FeSi-type ruthenium monosilicide by LDA -> lattice constant a 4.672 Å, density 8.410 g/cm³, mean distance to the nearest neighbour 2.371 Å [experimental value: a = 4.7 Å (cubic, T^4), density = 8.3 g/cm³ (cubic, T^4)]
orthorhombic Ge2 N2 O1 (space group Cmc2_1, no. 36), -2.4% (100) biaxial strain by GGA-PBE -> lattice constant a 9.559 Å, lattice constant b 5.709 Å, lattice constant c 5.068 Å, density 4.545 g/cm³, mean distance to the nearest neighbour 1.812 Å, shortest distance from O to its first shell of neighbours 1.793 Å [experimental value: Ge2 N2 O1 (Cmc21): a = 9.312, b = 5.755, c = 5.105 Å (diffraction, on the paper's own axes)]
tetragonal Fe1 O7 Sn2 Sr2 (space group P-42_1m, no. 113) by PBE+U -> lattice constant a 8.637 Å, lattice constant c 5.669 Å
rhombohedral As1 Ga1 In1 P1 (space group R3m, no. 160) by GGA-PBE -> lattice constant a 4.141 Å, lattice constant c 20.29 Å, density 4.802 g/cm³, mean distance to the nearest neighbour 2.461 Å
orthorhombic Pt3 Sn2 Zn3 (space group Pmm2, no. 25) by GGA-PBEsol -> lattice constant a 4.067 Å, lattice constant b 5.715 Å, density 12.50 g/cm³, mean distance to the nearest neighbour 2.641 Å, shortest distance from Sn to its first shell of neighbours 2.781 Å
monoclinic Hf1 O8 Si1 Ti2 (space group P2/m, no. 10) by GGA-PBEsol -> lattice constant a 4.517 Å, lattice constant b 2.962 Å, lattice constant c 9.154 Å, density 5.834 g/cm³, mean distance to the nearest neighbour 1.893 Å, β of the conventional cell 90.75 °
rhombohedral Al1 Ga2 In1 O6 (space group R3, no. 146), uniaxially strained by +1% along [0001] by GGA-PBE -> lattice constant a 5.108 Å, lattice constant c 13.88 Å, density 5.990 g/cm³, mean distance to the nearest neighbour 1.951 Å, shortest distance from O to its first shell of neighbours 1.892 Å, longest distance from O to its first shell of neighbours 2.151 Å
orthorhombic Ba1 Hf2 O6 Sr1 (space group Cmmm, no. 65), uniaxially strained by +1.5% along [100] by GGA-PBEsol -> lattice constant a 8.332 Å, lattice constant b 8.241 Å, lattice constant c 4.134 Å, density 7.931 g/cm³, mean distance to the nearest neighbour 2.216 Å, shortest distance from Ba to its first shell of neighbours 2.794 Å
orthorhombic cadmium antimonide (space group Pbca, no. 61), -1% (010) biaxial strain by GGA-PBE -> lattice constant a 6.531 Å, lattice constant b 8.484 Å, lattice constant c 8.633 Å, density 6.503 g/cm³, mean distance to the nearest neighbour 2.850 Å, shortest distance from Sb to its first shell of neighbours 2.850 Å [experimental value: CdSb (Pbca): a = 6.47 Å (300 K, on the paper's own axes); unstrained CdSb (orthorhombic, Pbca): density = 6.91 g/cm³]
hexagonal ordered PdTe0.5Se0.5 (space group P-6m2, no. 187) by GGA-PBEsol -> lattice constant a 4.265 Å, lattice constant c 17.77 Å, density 7.463 g/cm³, mean distance to the nearest neighbour 2.514 Å, shortest distance from Te to its first shell of neighbours 2.463 Å, longest distance from Te to its first shell of neighbours 2.606 Å
orthorhombic Ge2 O8 Si1 W1 (space group Immm, no. 71), -1.2% (001) biaxial strain by GGA-PBE -> lattice constant a 5.895 Å, lattice constant b 6.202 Å, lattice constant c 6.392 Å, density 6.894 g/cm³, mean distance to the nearest neighbour 1.864 Å, shortest distance from O to its first shell of neighbours 1.774 Å
orthorhombic B2 Fe1 Ni1 (space group Amm2, no. 38), uniaxially strained by -1.5% along [100] by GGA-PBE -> lattice constant a 2.951 Å, lattice constant b 2.933 Å, lattice constant c 7.375 Å, density 7.086 g/cm³, mean distance to the nearest neighbour 1.958 Å, shortest distance from Fe to its first shell of neighbours 2.121 Å
GaAlO3 (space group R3c) by GGA-PBE -> lattice constant a 4.934 Å, lattice constant c 13.34 Å, density 5.128 g/cm³, mean distance to the nearest neighbour 1.900 Å
molybdenum ditelluride, sheet by GGA-PBEsol -> lattice constant a 3.483 Å, mean distance to the nearest neighbour 2.700 Å, height between the outermost atoms 3.605 Å
tetragonal Al2 Zn1 (space group I4/mcm, no. 140), external pressure of 9 GPa by GGA-PBEsol -> lattice constant a 5.991 Å, lattice constant c 4.882 Å, density 4.524 g/cm³, mean distance to the nearest neighbour 2.534 Å, mean distance from the Zn site to its 10 nearest neighbours 2.553 Å
trigonal Hg1 N1 Sb1 Ti1 (space group P3m1, no. 156) by GGA-PBE -> lattice constant a 4.356 Å, lattice constant c 5.954 Å, density 6.522 g/cm³, mean distance to the nearest neighbour 2.192 Å